First-principles data

titanium tantalum silver carbide (TiTaAgC) (R3m, no. 160) / PET-MAD-S 1.6 (machine-learned potential) / Voigt–Reuss–Hill shear modulus: 47.86 GPa / E_VRH: 130.0 GPa / elastic stiffness constant C11: 267.3 GPa / elastic stiffness constant C12: 109.5 GPa / elastic stiffness constant C13: 101.3 GPa / elastic stiffness constant C33: 225.2 GPa
ordered GaSb0.2As0.8 (I-4, no. 82) / HSE06 / atomic volume: 24.0 Å³/atom
Cd2SiO4 (I-42d, no. 122), at the lattice parameters of Zn2SiO4 / B1WC / calculated minimum direct energy gap: 3.205 eV
vanadium silicide (VSi2) (Fddd, no. 70) / AM05 / atomic volume: 12.4 Å³/atom [measured: VSi2 (P6422): volume 12.82 Å³/atom (diffraction)]
ZrAgAl (P-6m2), -0.75% uniaxial strain along [0001] / BLYP (remark: without LO-TO splitting) / ω_max(Γ): 278 cm⁻¹
Hf-Rh-Ni-Cu compound HfRhNiCu (Pmmm, no. 47), -1.6% (001) biaxial strain / WC / atomic volume: 13.4 Å³/atom
V-In compound V2In (I4/mmm, no. 139) / N12 / min. optical phonon freq. at Γ (imag. as negative): 155.3 cm⁻¹
hafnium titanium telluride (Hf2TiTe6) (P-3m1, no. 164), -2% (0001) biaxial strain / r2SCAN+D3(BJ) / relative change in the (0001) interplanar spacing: 1.265 %
MgAlPSe (R3m, no. 160) / PBEsol (remark: without LO-TO splitting) / ω_max(Γ): 407 cm⁻¹
magnesium yttrium zinc silicide (Mg3Y3ZnSi2) (P-62m, no. 189) / PET-OMat-S (machine-learned potential) / Voigt–Reuss–Hill shear modulus: 44.19 GPa / E_VRH: 108.9 GPa / elastic stiffness constant C11: 117.2 GPa / elastic stiffness constant C12: 29.95 GPa / elastic stiffness constant C13: 53.91 GPa / elastic stiffness constant C33: 100.3 GPa
ordered Mg0.75Zn0.25O (Pmm2, no. 25) / r2SCAN / unit-cell edge length a: 3.479 angstrom / unit-cell edge length b: 4.220 angstrom / c-axis length: 6.020 angstrom / mass density: 3.801 g/cc / average nearest-neighbor distance: 2.002 angstrom
magnesium zinc nitride (Mg2ZnN2) (I4/mmm, no. 139) / LDA / calculated minimum direct energy gap: 0.467 eV
Ba2SrPbPt2O6 (Cm, no. 8), -0.8% (010) biaxial strain / SevenNet-l3i5 (machine-learned potential) (remark: without LO-TO splitting) / ω_max(Γ): 534 cm⁻¹
ordered Cs0.25Rb0.75Br0.75I0.25 (Amm2, no. 38) / PBEsol / static relative permittivity: 5.9
Pb2MgS2Se (P-3m1, no. 164) / PBEsol / Voigt–Reuss–Hill shear modulus: 30.78 GPa / E_VRH: 79.27 GPa / elastic stiffness constant C11: 94.12 GPa / elastic stiffness constant C12: 41.49 GPa / elastic stiffness constant C13: 47.77 GPa
MgSbS2Br (C2/m) / r2SCAN / calculated band-gap energy: 2.15 eV
TaNS (C2/m, no. 12) / PBEsol (remark: doubtful: it relaxed to a cell whose proportions differ from the given one's by over 8%) / formation energy: -0.83 eV atom⁻¹
Sn6SiO8 (F-43m), +1.12% shear strain between [110] and [001] / PBEsol (remark: without LO-TO splitting) / ω_max(Γ): 825 cm⁻¹
Cu3Au-type Pt3Cd / GAM / min. optical phonon freq. at Γ (imag. as negative): 122.1 cm⁻¹
ordered AlSn0.5Ge0.5Se1.5S0.5 (Cm, no. 8) / HISS / calculated band-gap energy: 0.00 eV
CuSbS4 (C2/c) / AK13 (remark: doubtful) / CBM effective mass: 1.27 mₑ
ordered Cd0.25Hg0.75Se (Pm-3m, no. 221) / mBEEF / average DOS within approximately ±0.4 eV of the Fermi level: 0.367 states/eV per atom
silver copper chloride (Ag3CuCl4) (I-42m, no. 121) / r2SCAN (remark: without LO-TO splitting) / ω_max(Γ): 233 cm⁻¹
platinum cobalt silicide (PtCoSi) (P4/nmm, no. 129) / MACE-MPA-0 (machine-learned potential) / min. optical phonon freq. at Γ (imag. as negative): 77.75 cm⁻¹
rubidium lanthanum fluoride (RbLaF4) (P4/mmm, no. 123) / TM / CBM effective mass: 0.64 mₑ
La3PSe2 (C2/m, no. 12) / r2SCAN+D4 / average DOS within approximately ±0.4 eV of the Fermi level: 0.463 states/eV per atom
Ruddlesden-Popper Ba2SnO4 (I4/mmm), +0.5% uniaxial strain along [001] / mBEEF / atomic volume: 16.6 Å³/atom [measured: unstrained Ba2SnO4 (I4/mmm): volume 16.17 Å³/atom (diffraction)]
indium aluminum nitride (InAl2N3) (P3m1, no. 156), +1% uniaxial strain parallel to [0001] / WC / atomic volume: 12.2 Å³/atom
SnPbSi2S6 (P312, no. 149) / HSE06 / calculated band-gap energy: 1.13 eV
rubidium cadmium bismuth iodide (RbCdBiI6) (P312, no. 149), at 4.5 GPa / PBEsol (remark: without LO-TO splitting) / ω_max(Γ): 152 cm⁻¹
La2GeCN4F2 (C2/m, no. 12) / r2SCAN / formation energy: -1.57 eV atom⁻¹
Ti3Pt2CoAl3 (P-62m) / HISS (remark: without LO-TO splitting) / ω_max(Γ): 400 cm⁻¹